Simulation summary

* zinc orthovanadate [Cmce], point defect Ti_Zn (site 2 of 2), sublattice concentration 1/6: r²SCAN+D3(BJ)-ATM computed widest gap near the Fermi level 2.306 eV, computed gap between filled and empty levels 0.345 eV [measured: undoped Zn3V2O8 (Cmce): band gap 2.96 eV (powder, UV-vis absorption edge with integrating sphere)]
* HgO [P3221], Zn substituting for Hg, 1 in 12: DD-r²SCANH computed widest gap near the Fermi level 2.737 eV, computed gap between filled and empty levels 2.737 eV [measured: undoped HgO (Pnma): band gap 2.2 eV (at an unstated temperature)]
* CuK2P [Cmcm]: DFT-HSE06 computed widest gap near the Fermi level 1.896 eV, computed gap between filled and empty levels 1.896 eV
* ordered In0.2Al0.8P0.2As0.8 [Imm2], point defect Mg_Al (site 2 of 4), sublattice concentration 1/20: r²SCAN+D3(BJ)-ATM computed widest gap near the Fermi level 1.705 eV, computed gap between filled and empty levels 0.000 eV